First-principles data

[r²SCAN] ScHfNbO6 (P-31c) (remark: without LO-TO splitting): highest optical phonon frequency at Γ = 731 cm-1
[HSE06] Ti₆Al₂O (Fm3̄m): volume per atom = 14.9 Å3/atom
[PBEsol] Ga₃AlAs₃Bi (R3m) (remark: doubtful; metallic, and in good metals electrons carry most of the heat; the lattice part leaves out scattering by electrons, so may be too high): c-axis lattice thermal conductivity at 300 K = 3.899 W/mK
[HSE06] Sc₂Te₂Se (Cc): calculated band gap Eg = 1.20 eV
[evGW@r2SCAN] SiGe (Pnnm): calculated minimum direct energy gap = 1.075 eV
[HSE06] SnC₂N₄ (Pn3̄m): ρ_calc = 1.715 g/cm^3, mean nearest-neighbor separation = 1.307 Å, unit-cell edge length a = 7.275 Å, average distance from the Sn site to its 4 nearest neighbors = 1.950 Å
[MS-PBEl] PbWF₆ (Fm3̄m) (remark: doubtful: the average over energy may be far from the value at the Fermi level itself, and can even change the other way): density of states within about 0.2 eV of the Fermi energy = 1.993 states/eV per atom
[PET-MAD-S 1.6 (machine-learned potential)] NbWGeC3 (P3m1): softest optical mode frequency at q = 0 (negative if unstable) = 90.40 cm-1
[SCAN+rVV10] ordered AlSe₀.₅S₀.₅ (R3m) (remark: doubtful: it relaxed to a cell whose proportions differ from the given one's by over 8%): volume per atom = 21.6 Å3/atom
[WC] Mg₄Pt₃AuGa₂ (C2), (001)-plane biaxial strain: +1%: density of states within about 0.2 eV of the Fermi energy = 0.321 states/eV per atom, elastic strain energy = 2.023 meV/atom, average of the two in-plane principal stresses (tension taken as positive) = 1.696 GPa
[LDA] AlGa₃O₄F₄ (P3m1): directional harmonic mean hole mass ⟨1/mh*⟩⁻¹ = 2.235 m_0
[PET-OMAD-S (machine-learned potential)] CaMg2Sb2 (P-3m1): modulus of rigidity (Hill average) = 26.56 GPa, aggregate Young's modulus Y (VRH) = 65.18 GPa, elastic tensor component C11 = 78.44 GPa, elastic tensor component C12 = 27.06 GPa, elastic tensor component C13 = 21.19 GPa, elastic tensor component C33 = 65.09 GPa
[r2SCAN+SOC] MgCdZnTe2Se (C2): heat of formation = -0.79 eV per atom
[PET-MAD-S 1.6+D3(BJ) (machine-learned potential)] β-cristobalite-type GeO2 (I-42d), +1.2% uniaxial strain along [001]: volume per atom = 15.6 Å3/atom; vs expt.: unstrained GeO2 (P42/mnm): volume 9.22 Å³/atom (diffraction)
[PET-OMat-S (machine-learned potential)] LaPd₄Cu (Cmmm) (remark: without LO-TO splitting): highest optical phonon frequency at Γ = 250 cm-1
[r2SCAN+rVV10] Hg₂Zn₃S₂Te₃ (R3m), (101̄0)-plane biaxial strain: +1%: elastic strain energy = 1.347 meV/atom, average of the two in-plane principal stresses (tension taken as positive) = 0.826 GPa